{"compound": "monoclinic sodium antimony disulfide", "space_group": "C2/c", "lab value": "NaSbS2 (alloy, Fm-3m): smallest direct gap = 2.0 eV (film, optical absorption)", "method": "r²SCAN", "calculated direct band gap [eV]": 1.25}
{"compound": "ClLaO2Pb", "space_group": "Cmcm", "method": "HSE06", "calculated energy gap [eV]": 4.03}
{"compound": "rubidium lead oxide Rb2PbO3", "space_group": "Cmc21", "lab value": "Rb2PbO3 (Pnma): density = 5.69 g/cm³ (directly measured, not X-ray density)", "method": "r2SCAN+rVV10", "ρ_calc [g cm⁻³]": 5.91, "formation energy with respect to competing phases [meV/atom]": -43, "cohesion energy [eV per atom]": 3.62}
{"compound": "CsScS2", "space_group": "C2/c", "method": "HSE06", "calculated direct band gap [eV]": 3.79, "ρ_calc [g cm⁻³]": 2.69}
{"compound": "AgBRb2Se4", "space_group": "P-1", "method": "r2SCAN+rVV10", "atomic volume [Å³/atom]": 29.9}
{"compound": "copper scandium oxide Cu2ScO4", "space_group": "P42/mmc", "method": "r²SCAN", "magnetization M [μ_B/atom]": 0.00}
{"compound": "YRu4Sn6 intermetallic", "space_group": "I-42m", "method": "r²SCAN", "magnetization M [μ_B/atom]": 0.00}
{"compound": "CsAu2F7", "space_group": "Ccce", "method": "r²SCAN", "calculated energy gap [eV]": 2.02}
{"compound": "potassium hexachlorotechnetate", "space_group": "Fm-3m", "method": "r2SCAN+rVV10", "calculated direct band gap [eV]": 2.08}
{"compound": "O2RbSb", "space_group": "C2/c", "method": "PBEsol", "calculated energy gap [eV]": 2.15}
{"compound": "W2OsB", "space_group": "P212121", "method": "PBE", "formation energy [eV per atom]": -0.16}
{"compound": "RbKP2O6", "space_group": "C2", "method": "r²SCAN", "formation energy [eV per atom]": -2.43}